Calculated properties

Experimentally, SrFe2As2 (I4/mmm) has a highest zone-centre phonon of 264 cm⁻¹ (tetragonal ThCr2Si2 type, 300 K, polarized Raman scattering). r²SCAN+D3 predicts that SrFe₂As₂ (space group I4/mmm, tetragonal) (remark: without LO-TO splitting) has a highest-frequency Γ mode without LO–TO splitting of 264 cm^-1.
Experimentally, Ga2O3 (C2/m) has a volume of 10.44 Å³/atom (273 K, diffraction). PET-OMat (a learned potential that was trained on PBE), at its own relaxed structure and not DFT's predicts that beta-Ga₂O₃ (space group C2/m, monoclinic) has an average volume per atom of 11 Å3/atom.
Experiment gives RhPb (P6/mmm) a formation enthalpy of -33 kJ/mol, or -0.171 eV/atom (high-temperature direct synthesis calorimetry). RPA predicts that RhPb (space group P6/mmm) (on the r2SCAN structure) has a formation energy per atom of -0.1 eV atom⁻¹.
MS2 predicts that Ni₂HfGa (space group Fm3̄m, cubic) has a formation energy per atom of -0.5 eV atom⁻¹.
Measurements on NiWO4 (P2/c) find a volume of 10.65 Å³/atom (diffraction). AM05 gives wolframite-type NiWO₄ an average volume per atom of 10 Å3/atom.
As measured, Sm2Mn3Sb4S12 (C2/m) has an optical gap of 1.5 eV. CAM-B3LYP predicts that Sm₂Mn₃Sb₄S₁₂ (space group C2/m, monoclinic) (at the r²SCAN equilibrium geometry) (remark: 4f levels left out) has a calculated smallest valence-to-conduction band separation at the same k-point of 4.55 eV.
In experiments on LaNi5 (P6/mmm), the C33 is 230 GPa (hexagonal) and the C44 is 59.9 GPa (hexagonal). BEEF-vdW gives CaCu5-type LaNi₅ a single-crystal elastic constant C33 of 239 GPa, a single-crystal elastic constant C44 of 58.4 GPa and a single-crystal elastic constant C66 of 45.5 GPa.
Measurements on BiTaO4 (phase not stated) find a band gap of 2.6 eV. vdW-DF2 predicts that BiTaO4 (space group Pnna) has a calculated bandgap energy of 2.8 eV.
In the lab, GeS2 (P21/c) shows a formation enthalpy of -125 kJ/mol (at 298 K, by fluorine bomb calorimetry). vdW-DF3-opt2 gives beta-GeS2 (space group P21/c) a formation energy per atom of -0.3 eV atom⁻¹.
PBE gives cubic perovskite KMnF3 (space group Pm-3m) a calculated smallest valence-to-conduction band separation at the same k-point of 2.65 eV.
Experimentally, Tc (P63/mmc) has a volume of 14.30 Å³/atom (diffraction). BLYP predicts that hcp Tc (space group P6₃/mmc, hexagonal) has an average volume per atom of 15 Å3/atom.
When Y3Fe5O12 (Ia-3d) is measured, the formation enthalpy is -4980 kJ/mol (cubic garnet, powder, 298 K, oxide melt drop solution calorimetry). RPBE gives Y₃Fe₅O₁₂ (space group Ia3̄d, cubic) a formation energy per atom of -2.0 eV atom⁻¹.
LDA gives cadmoindite (CdIn₂S₄) a formation energy per atom of -0.6 eV atom⁻¹.
HSEsol predicts that xenotime TbPO₄ (remark: the highest of several in any direction) has an ωLO(Γ) of 1216 cm^-1.
As measured, Ga2S3 (Cc) has a highest zone-centre phonon of 407 cm⁻¹ (powder, Raman scattering). B3LYP predicts that monoclinic Ga₂S₃ (space group Cc, monoclinic) (remark: without LO-TO splitting) has a highest-frequency Γ mode without LO–TO splitting of 394 cm^-1.
HSE06+D3 gives TbFeO3 (space group Pnma) (remark: of the electrons alone, at long wavelengths) a refraction index of 2.24 and an optical anisotropy Δn of 0.0470.
Measurements on Rb3Ta2AsS11 (Cc) find an optical gap of 2.21 eV (powder, electronic absorption spectroscopy). HISS predicts that Rb3Ta2AsS11 (space group Cc) (on the r2SCAN+rVV10 structure) has a calculated smallest valence-to-conduction band separation at the same k-point of 3.27 eV.
In the lab, FeS2 (Pa-3) shows a C44 of 109.4 GPa (single crystal, 300 K). BLYP gives pyrite FeS2 (space group Pa-3) a single-crystal elastic constant C33 of 318 GPa, a single-crystal elastic constant C44 of 94.4 GPa and a single-crystal elastic constant C66 of 94.4 GPa.
When CoSb3 (Im-3) is measured, a = 9.034 Å (skutterudite, 298 K). rVV10 gives CoSb₃ skutterudite a lattice parameter a of 9.221 Å.
In experiments on LiSrBO3 (P21/c), the volume is 11.64 Å³/atom (diffraction). SCAN gives LiSrBO₃ (space group P2₁/c, monoclinic) an average volume per atom of 12 Å3/atom.
r²SCAN+D3 gives Bi₂ZnB₂O₇ (space group Pba2, orthorhombic) an ion-clamped dielectric constant of 4.30.
r²SCAN0 predicts that LiCrGe₂O₆ (space group P2₁/c, monoclinic) has a bulk elastic modulus of 115 GPa.
optB88-vdW gives Co3Al2Si3O12 (space group Ia-3d) a calculated smallest valence-to-conduction band separation at the same k-point of 1.09 eV.
r2SCAN gives chalcopyrite-type ZnGeP₂ (remark: the highest polar mode's) a TO phonon frequency at Γ of 395 cm^-1.
revPBE gives K₃GdF₆ (space group P2₁/c, monoclinic) (remark: the highest polar mode's) a TO phonon frequency at Γ of 339 cm^-1.
In experiments on Zr2InC (P63/mmc), a = 3.349 Å (powder, X-ray diffraction). PBE predicts that Zr2InC MAX phase (space group P63/mmc) has a lattice parameter a of 3.366 Å and a c-axis lattice parameter of 15.104 Å.
In the lab, W (Im-3m) shows a = 3.155 Å (bcc). rVV10 gives W (space group Im-3m) a lattice parameter a of 3.205 Å.
In experiments on FeV2O4 (Fd-3m), a = 8.46 Å (spinel, X-ray diffraction). r2SCAN gives FeV2O4 (space group Fd-3m) a lattice parameter a of 8.377 Å.
HSE06 gives Sn2Ta2O7 (space group Fd-3m) (on the r2SCAN structure) a calculated bandgap energy of 2.3 eV.
In experiments on Cs2SO4 (Pnma), a = 6.26 Å (oP28, on the paper's own axes). PBE0 predicts that beta-Cs₂SO₄ has a lattice parameter a of 8.384 Å, a b lattice parameter of 6.289 Å and a c-axis lattice parameter of 11.073 Å.
Measurements on Ba3Ta2Se9 (P21/c) find a band gap of 1.6 eV (monoclinic Ba3TM2Se9 type, powder, 298 K, UV-vis diffuse reflectance). PBE+D3 gives Ba₃Ta₂Se₉ (space group P2₁/c, monoclinic) a calculated smallest valence-to-conduction band separation at the same k-point of 1.14 eV.
Experimentally, SmCrO3 (Pnma) has a = 5.501, b = 7.645, c = 5.368 Å (polycrystal, 295 K, powder X-ray diffraction, on the paper's own axes). LAK gives perovskite SmCrO₃ a lattice parameter a of 5.584 Å, a b lattice parameter of 7.726 Å and a c-axis lattice parameter of 5.406 Å.